1. In₅As₂Sb₃ (Imm2), biaxially strained by -1.5% in the (001) plane: PET-OMat-S (machine-learned potential) volume 33.2 Å³ per atom
2. InGa₃Al₂As₆ (P3m1): HSE06 calculated band gap 1.04 eV
3. BaCdLa₂O₅ (Immm), constrained to the BaMgLa₂O₅ lattice: r2SCAN calculated smallest direct gap 2.757 eV
4. tetranickel nitride (Ni₄N) (Pm-3m): HSE06 (remark: doubtful: the cells may be in different spin or electronic states, so their differences needn't come from the stated change) volume 10.5 Å³ per atom
5. CsRbLa₂O₄ (P-6m2), (0001) biaxial strain, ε_∥ = +3%, ε_⊥ = 0: SevenNet-0 (machine-learned potential) energy relative to the unstrained cell 19.90 meV/atom, mean in-plane stress, positive in tension 4.867 GPa
6. Hf₂CrIn (Cmmm): HSE06 density of states within about 0.4 eV of the Fermi level 0.403 states/eV per atom
7. CsKBi2O4 (C2): HSE06 calculated smallest direct gap 3.196 eV
8. SrAlF₆ (Fm-3m): PBEsol+D3(BJ) volume 18.4 Å³ per atom
9. ScYS₃ (R3c): r2SCAN+D3(BJ)-ATM electron effective mass 1.14 electron masses
10. PbCaF₄ (P4/mmm): LDA calculated smallest direct gap 4.444 eV
11. Ti2GaC (R-3m): r2SCAN volume 13.6 Å³ per atom
12. CaFe₂Al₃ (P4/mmm): HSE06 calculated band gap 0.00 eV
13. ZrNbCO (P4/mmm): WC volume 11.5 Å³ per atom
14. Cu2HgSiSeS2Te (Cm), -1.5% uniaxial strain along [100], other dimensions held: r2SCAN (remark: without LO-TO splitting) highest zone-center phonon 464 cm⁻¹
15. vanadium(IV) telluride (VTe₂) (P-6m2), (0001) biaxial strain, ε_∥ = +2%, ε_⊥ = 0: optB88-vdW+U magnetic moment 0.52 μB per atom
16. 2H-tungsten(IV) selenide: rVV10 lowest optical phonon at the zone centre (negative if imaginary) 20.92 cm⁻¹, mean lattice thermal conductivity at 300 K 30.71 W/(m K), lattice thermal conductivity across the c axis at 300 K 44.60 W/(m K), mean lattice thermal conductivity at 300 K with a single isotope of each element 32.82 W/(m K); vs experiment: thermal conductivity = 2.2 W/(m K) (along c, 295 K, time-domain thermoreflectance), thermal conductivity = 40 W/(m K) (in the basal plane, 295 K, time-domain thermoreflectance)